Calculations on ordered Cd0.5Zn0.5Te (R3m, no. 160) (under 1 GPa) with bond-order (force field) (remark: without LO-TO splitting) yield an ω_max(Γ) of 231 cm-1.

Calculations on Al3AsBi2 (P3m1, no. 156) (cell parameters taken from Al3AsSb2) with DFT-LDA (remark: without LO-TO splitting) yield an ω_max(Γ) of 374 cm-1.

Calculations on a 2D sheet of chromium diselenide (cell parameters taken from VSe2) with DFT (PBEsol) yield an average distance from each atom to its closest neighbor of 2.440 Å, a thickness between the outermost atoms of 3.092 Å and a mean distance d_avg of the 6 nearest atoms from the Cr site of 2.440 Å.

Calculations on VWO5 (I4mm) with PET-MAD-S 1.6 (machine-learned potential) yield a min. optical phonon freq. at Γ (imag. as negative) of -205.6 cm-1.

Calculations on NbW2MoSe8 (P-6m2) with GFN1-xTB (tight binding) (remark: doubtful: it relaxed to a cell whose proportions differ from the given one's by over 8%; without LO-TO splitting) yield an ω_max(Γ) of 304 cm-1.

Calculations on ordered Ge0.125Si0.875 (P-4m2, no. 115) with GFN1-xTB (tight binding) yield a directionally averaged hole effective mass (harmonic mean) of 0.292 m_0.

With PBE+D3(BJ), we obtain for ordered W0.5Mo0.5Se1.5Te0.5 (P3m1, no. 156) (-0.8% [0001] uniaxial strain) an a of 3.333 Å, a unit cell dimension c of 12.91 Å, a ρ of 8.616 g/cm³, an average distance from each atom to its closest neighbor of 2.565 Å, a shortest Mo–neighbor distance in the first coordination shell of 2.527 Å and a maximum distance from Mo to its first-shell neighbors of 2.701 Å.

With DFT-LDA, we obtain for CoCuAg2 (P4/mmm, no. 123) an electronic DOS in a window of about ±0.2 eV centered on the Fermi energy of 0.899 states/eV per atom, a Fermi velocity averaged over the Fermi surface of 3.200 10⁵ m/s, a spin polarization near the Fermi level of -67.58 % and a maximum spin magnetic moment on a single atom of 1.631 Bohr magnetons.

With DFT (PBEsol), we obtain for niobium phosphide (I41md, no. 109) (+1% (100) biaxial strain) an E(ε) − E(0) of 2.863 meV per atom and a mean biaxial stress (tension positive) of 3.064 GPa.

Calculations on carbon dioxide (P63/mmc, no. 194) with mBJ (remark: doubtful) yield a directionally averaged hole effective mass (harmonic mean) of 1.335 m_0.

Calculations on MnFePd6 (Fm-3m, no. 225) with DFT (PBE) yield a net spin moment of 0.57 Bohr magnetons per atom.

With PET-OMat-S (machine-learned potential), we obtain for a 2D sheet of vanadium diselenide (-1% uniaxial strain along the shortest lattice vector) (remark: not the ground state) an E(ε) − E(0) of 0.584 meV per atom and a 2D uniaxial stress σ (positive in tension) of -0.579 N/m.

Calculations on hexagonal GeSb2Te4 (R-3m) with r2SCAN+rVV10 yield an atomic volume of 31.2 Å³/atom.

Calculations on Na3AlCSe (Ima2, no. 46) (-2% (001) biaxial strain) with DFT (PBEsol) yield a maximum distance from Se to its first-shell neighbors of 3.193 Å and an ε_zz (z normal to the (001) plane) of 1.824 %.

With DFT (PBEsol), we obtain for strontium nitride iodide (R-3m, no. 166) (cell parameters taken from Ba2NI) a computed direct band gap of 1.434 eV.

With DFT (PBE), we obtain for aluminum niobate (Cmmm, no. 65) (+1.6% (010) biaxial strain) a min. optical phonon freq. at Γ (imag. as negative) of -95.36 cm-1, an average high-frequency dielectric constant of 5.209 and an isotropically averaged refractive index n(λ → ∞) of 2.282.

With r2SCAN+rVV10, we obtain for rhombohedral CrCl3 (R-3) (-0.75% uniaxial strain along [11-20]) a net spin moment of 0.75 Bohr magnetons per atom. Measurements on unstrained CrCl3 (R-3) find a saturation moment per atom of 0.72 μB (in a saturating field, magnetometry).

Calculations on ordered Cd0.5Hg0.25Zn0.25S (P3m1, no. 156) (+0.8% (0001) biaxial strain) with Stillinger-Weber (force field) yield an E(ε) − E(0) of 1.293 meV per atom and a mean biaxial stress (tension positive) of 1.077 GPa.

With DFT (PBE), we obtain for In3AlN4 (Pm) (-2.25% uniaxial strain along [010], other dimensions held) an average distance from each atom to its closest neighbor of 2.024 Å, a shortest In–neighbor distance in the first coordination shell of 2.118 Å and a maximum distance from In to its first-shell neighbors of 2.225 Å.

With DFT (PBE), we obtain for HfSi2N4 (Cc, no. 9) a formation enthalpy of -1.13 eV per atom.

With DFT (r2SCAN), we obtain for Cr3CoAg3O8 (C2/m, no. 12) a maximum spin magnetic moment on a single atom of 2.840 Bohr magnetons.

With DFT (PBEsol), we obtain for rutile-type iron(II) fluoride a computed electronic band gap of 0.26 eV.

Calculations on ordered Al0.5Ga0.5B2N3 (Pm, no. 6) with DFT (r2SCAN) yield an a of 4.780 Å, a b lattice parameter of 2.765 Å, a unit cell dimension c of 6.830 Å, a ρ of 4.120 g/cm³, an average distance from each atom to its closest neighbor of 1.593 Å and a β angle of the conventional unit cell of 90.08 deg.

With DFT (PBEsol), we obtain for Hf7V (P-6m2) (remark: doubtful) a formation enthalpy of 0.11 eV per atom.

With DFT-LDA, we obtain for Sc4AlGaN6 (C2/m, no. 12) a computed direct band gap of 0.867 eV.

Calculations on silicon disulfide (P6222, no. 180) with HSE06@PBE yield a computed direct band gap of 3.131 eV.

With revPBE, we obtain for CaFe2S4 (I41/amd) (at 9 GPa) a net spin moment of 0.00 Bohr magnetons per atom.

Calculations on ordered Sc0.5Al0.5N (P3m1, no. 156) with GW (G0W0@PBE) yield a computed electronic band gap of 4.09 eV.

With PET-OMat-S (machine-learned potential), we obtain for LuMnNi4In2 (R-3m, no. 166) a stiffness matrix element C44 of 22.24 GPa.

With r2SCAN+SOC, we obtain for TaWAs2 (Pmm2, no. 25) ((100) plane strained biaxially by -3.6%, remaining dimensions unchanged) an electronic DOS in a window of about ±0.2 eV centered on the Fermi energy of 0.349 states/eV per atom and a Fermi velocity averaged over the Fermi surface of 4.531 10⁵ m/s.

Calculations on ordered TiSi0.5Ge0.5O4 (Imm2, no. 44) with DFT (PBEsol) yield a directionally averaged hole effective mass (harmonic mean) of 1.610 m_0.

Calculations on Al3As2P (P3m1) with DFT (PBE) yield a formation enthalpy of -0.53 eV per atom.